First-principles data

When monoclinic palladium indium fluoride (Pd2InF8) (C2/m, no. 12) (-0.5% [010] uniaxial strain) is calculated with r2SCAN, the lattice constant a is 9.040 Å, the lattice constant b is 6.826 Å, the lattice constant c is 4.932 Å, the density is 5.312 g/cm³, the mean distance to the nearest neighbour is 1.970 Å and the shortest distance from In to its first shell of neighbours is 2.065 Å.
We ran r2SCAN on tetragonal YNbO4 (I41/a) and found that its lattice constant a is 5.198 Å, its lattice constant c is 10.98 Å, its density is 5.502 g/cm³, its mean distance to the nearest neighbour is 1.951 Å, its shortest distance from O to its first shell of neighbours is 1.873 Å and its longest distance from O to its first shell of neighbours is 1.873 Å. Experiment gives it a = 5.16, c = 10.91 Å (scheelite) and a density of 5.7 g/cm³ (fergusonite, tetragonal, natural mineral).
We ran r2SCAN on monoclinic CaMgScWO6 (Cm, no. 8) and found that its lattice constant a is 9.323 Å, its lattice constant b is 5.630 Å, its lattice constant c is 5.355 Å, its density is 5.589 g/cm³, its mean distance to the nearest neighbour is 2.010 Å and its β of the conventional cell is 124.6 °.
We ran r2SCAN on orthorhombic Co2PtNiAlSi (I212121, no. 24) (-0.5% isotropic strain within the (100) plane) and found that its lattice constant a is 5.435 Å, its lattice constant b is 5.449 Å, its lattice constant c is 10.76 Å, its density is 8.897 g/cm³, its mean distance to the nearest neighbour is 2.309 Å and its shortest distance from Al to its first shell of neighbours is 2.337 Å.
When triclinic NbSe2IBr (P-1, no. 2) is calculated with r²SCAN+D3(BJ), the lattice constant a is 6.782 Å, the lattice constant b is 6.936 Å, the lattice constant c is 7.717 Å, the density is 5.420 g/cm³ and the mean distance to the nearest neighbour is 2.584 Å.
When Hf2ZrGa3Al6 (Fmmm) (+1.6% biaxial strain in the (001) plane) is calculated with r2SCAN, the lattice constant a is 5.592 Å, the lattice constant b is 9.196 Å, the lattice constant c is 16.48 Å, the density is 6.423 g/cm³, the mean distance to the nearest neighbour is 2.742 Å and the shortest distance from Al to its first shell of neighbours is 2.741 Å.
We ran r2SCAN on orthorhombic scandium indium gallium nitride (Sc2InGaN4) (Amm2, no. 38) and found that its lattice constant a is 3.417 Å, its lattice constant b is 6.860 Å, its lattice constant c is 9.570 Å, its density is 4.894 g/cm³, its mean distance to the nearest neighbour is 2.038 Å and its shortest distance from N to its first shell of neighbours is 1.987 Å.
We ran HSE06 on CuSn2GaO4 (C2/m) and found that its lattice constant a is 11.91 Å, its lattice constant b is 3.239 Å, its lattice constant c is 6.143 Å, its density is 6.271 g/cm³, its mean distance to the nearest neighbour is 1.957 Å and its β of the conventional cell is 103.8 °.
We ran r2SCAN on LiTiRhSi (F-43m) and found that its lattice constant a is 5.940 Å, its density is 5.887 g/cm³ and its mean distance to the nearest neighbour is 2.572 Å.
When GaAl2N3 (I-4m2) (-4.5% uniaxial strain along [001]) is calculated with r2SCAN, the lattice constant a is 3.176 Å, the lattice constant c is 12.62 Å, the density is 4.326 g/cm³, the mean distance to the nearest neighbour is 1.894 Å, the shortest distance from Al to its first shell of neighbours is 1.884 Å and the longest distance from Al to its first shell of neighbours is 1.889 Å.
When rhombohedral yttrium tungsten nitride (YWN3) (R3c, no. 161) is calculated with r2SCAN, the lattice constant a is 5.544 Å, the lattice constant c is 13.78 Å, the density is 8.552 g/cm³, the mean distance to the nearest neighbour is 1.971 Å, the shortest distance from W to its first shell of neighbours is 1.875 Å and the longest distance from W to its first shell of neighbours is 1.875 Å.
When tetragonal indium gallium nitride (In3GaN4) (P-4m2, no. 115) is calculated with r2SCAN, the lattice constant a is 3.439 Å, the lattice constant c is 9.815 Å, the density is 6.727 g/cm³ and the mean distance to the nearest neighbour is 2.094 Å.
When hexagonal AlB2 (aluminum diboride) (P6/mmm, no. 191) (-1% [0001] uniaxial strain) is calculated with r2SCAN, the lattice constant a is 2.993 Å, the lattice constant c is 3.229 Å, the density is 3.222 g/cm³, the mean distance to the nearest neighbour is 1.940 Å, the shortest distance from B to its first shell of neighbours is 1.728 Å and the longest distance from B to its first shell of neighbours is 1.728 Å. When unstrained AlB2 (AlB2 type, P6/mmm) is measured, a = 3.01, c = 3.26 Å. When unstrained AlB2 (hexagonal, P6/mmm) is measured, the density is 3.19 g/cm³ (X-ray).
When Ir5Pt3 (P4/mmm) (at 2.5 GPa) is calculated with r2SCAN, the lattice constant a is 2.734 Å, the lattice constant c is 15.53 Å, the density is 22.11 g/cm³, the mean distance to the nearest neighbour is 2.695 Å, the shortest distance from Ir to its first shell of neighbours is 2.655 Å and the longest distance from Ir to its first shell of neighbours is 2.786 Å.
We ran r2SCAN on Sc2TiNbGe2 (P-4m2) and found that its lattice constant a is 3.908 Å, its lattice constant c is 7.356 Å, its density is 5.559 g/cm³ and its mean distance to the nearest neighbour is 2.782 Å.
We ran HSE06 on Ni2SiO4 (Fd-3m) and found that its lattice constant a is 8.047 Å, its density is 5.341 g/cm³, its mean distance to the nearest neighbour is 1.771 Å and its mean distance from Si to its 4 nearest neighbours is 1.655 Å. In experiments on Ni2SiO4 (Fd-3m), a = 8.044 Å (spinel, single crystal, single-crystal X-ray diffraction) and the density is 5.35 g/cm³ (spinel, 298 K, X-ray).
We ran r2SCAN on rhombohedral ruthenium nitride (Ru2N) (R-3m, no. 166) (pressurized to 8 GPa) and found that its lattice constant a is 2.727 Å, its lattice constant c is 15.01 Å, its density is 11.14 g/cm³, its mean distance to the nearest neighbour is 2.107 Å and its mean distance from the Ru site to its 3 nearest neighbours is 2.107 Å.
We ran r2SCAN on BeCuAgGeSe4 (I-4) and found that its lattice constant a is 5.429 Å, its lattice constant c is 11.78 Å, its density is 5.442 g/cm³ and its mean distance to the nearest neighbour is 2.354 Å.
We ran r2SCAN on PbCO2Cl (C2/m) (+2% biaxial strain in the (010) plane) and found that its lattice constant a is 6.049 Å, its lattice constant b is 5.857 Å, its lattice constant c is 9.663 Å, its density is 5.589 g/cm³, its mean distance to the nearest neighbour is 1.840 Å and its shortest distance from Pb to its first shell of neighbours is 2.482 Å. In experiments on PbCO2Cl (C2/m), a = 5.941, b = 5.871, c = 9.421 Å (powder X-ray diffraction, on the paper's own axes).
We ran r2SCAN on orthorhombic Ga2Al2As3Sb (Amm2, no. 38) and found that its lattice constant a is 4.103 Å, its lattice constant b is 8.207 Å, its lattice constant c is 11.58 Å, its density is 4.599 g/cm³ and its mean distance to the nearest neighbour is 2.483 Å.
When orthorhombic HfMoZrCN2 (Cmcm, no. 63) (pressurized to 8 GPa) is calculated with r2SCAN, the lattice constant a is 4.486 Å, the lattice constant b is 13.44 Å, the lattice constant c is 4.469 Å, the density is 10.00 g/cm³, the mean distance to the nearest neighbour is 2.195 Å and the shortest distance from N to its first shell of neighbours is 2.204 Å.
When tetragonal Pd-Au-In compound PdAuIn2 (P4/mmm, no. 123) is calculated with r2SCAN, the lattice constant a is 3.364 Å, the lattice constant c is 6.612 Å, the density is 11.83 g/cm³, the mean distance to the nearest neighbour is 2.876 Å, the shortest distance from Pd to its first shell of neighbours is 2.854 Å and the longest distance from Pd to its first shell of neighbours is 2.854 Å.
When GaSnSe3 (P-31m) (-0.75% biaxial strain in the (0001) plane) is calculated with r²SCAN+D3(BJ), the lattice constant a is 6.552 Å, the lattice constant c is 6.877 Å, the density is 5.525 g/cm³, the mean distance to the nearest neighbour is 2.561 Å, the shortest distance from Se to its first shell of neighbours is 2.541 Å and the longest distance from Se to its first shell of neighbours is 2.640 Å.
We ran r2SCAN on tetragonal Ba-Au-In compound BaAuIn3 (I4mm, no. 107) and found that its lattice constant a is 4.813 Å, its lattice constant c is 12.04 Å, its density is 8.078 g/cm³ and its mean distance to the nearest neighbour is 2.956 Å.